Computed values

PET-OMat-S+D3(BJ) (machine-learned potential) predicts that rhombohedral Ga$_4$AlInN$_6$ (#146) (remark: without LO-TO splitting) has a top zone-centre optical mode of 708 cm^-1.
PET-OMat-S (machine-learned potential) gives tetragonal Sr$_2$Ag$_2$MgO$_2$Se$_2$ (#139) (remark: without LO-TO splitting) a top zone-centre optical mode of 480 cm^-1.
r²SCAN+D3(BJ) gives monoclinic SbCl$_5$ (#14) (under an applied pressure of 3 GPa) (remark: without LO-TO splitting) a top zone-centre optical mode of 402 cm^-1.
DFT-r2SCAN gives hexagonal Ni$_7$Si (#187) (remark: doubtful; without LO-TO splitting) a top zone-centre optical mode of 320 cm^-1.
DFT-PBEsol predicts that monoclinic Ca$_3$CoC$_4$ (#12) (remark: without LO-TO splitting) has a top zone-centre optical mode of 1625 cm^-1.
PET-OMat-S (machine-learned potential) predicts that tetragonal Nb$_5$CoZn$_4$ (#123) (remark: without LO-TO splitting) has a top zone-centre optical mode of 231 cm^-1.
PET-OMat-S (machine-learned potential) gives Ta7Ni (I4/mmm) (remark: without LO-TO splitting) a top zone-centre optical mode of 174 cm^-1.
DFT-PBEsol predicts that a free-standing 2D crystal of ordered PbS$_{0.5}$Se$_{0.5}$ (remark: without LO-TO splitting) has a top zone-centre optical mode of 244 cm^-1.
EAM (force field) gives tetragonal Fe$_2$Pt$_2$PdNi (#99) (remark: without LO-TO splitting) a top zone-centre optical mode of 244 cm^-1.
DFT-PBEsol gives tetragonal Ba$_2$ZrPbO$_6$ (#123) (remark: without LO-TO splitting) a top zone-centre optical mode of 694 cm^-1.
MACE-MPA-0 (machine-learned potential) predicts that MgIrRuMnC (Pmmm) (remark: not the ground state; without LO-TO splitting) has a top zone-centre optical mode of 524 cm^-1.
DFT-r2SCAN gives hexagonal TaB$_2$ (+3.6% strain applied along the [11-20] axis) (remark: without LO-TO splitting) a top zone-centre optical mode of 795 cm^-1.
DFT-PBEsol gives tetragonal Rb$_2$GeBr$_2$I$_2$ (#139) (remark: without LO-TO splitting) a top zone-centre optical mode of 98 cm^-1.
DFT-PBEsol predicts that monoclinic Na$_2$YBiTe$_4$ (#10) (remark: without LO-TO splitting) has a top zone-centre optical mode of 172 cm^-1.
Measurements on CBrN (Pmmn) find a highest zone-centre phonon of 2190 cm⁻¹ (polycrystal, 78 K, Raman). PET-MAD-S 1.6+D3(BJ) (machine-learned potential) predicts that CBrN (R3m) (remark: without LO-TO splitting) has a top zone-centre optical mode of 2185 cm^-1.
DFT (LDA) gives orthorhombic MoRuCoAl (#47) (remark: without LO-TO splitting) a top zone-centre optical mode of 379 cm^-1.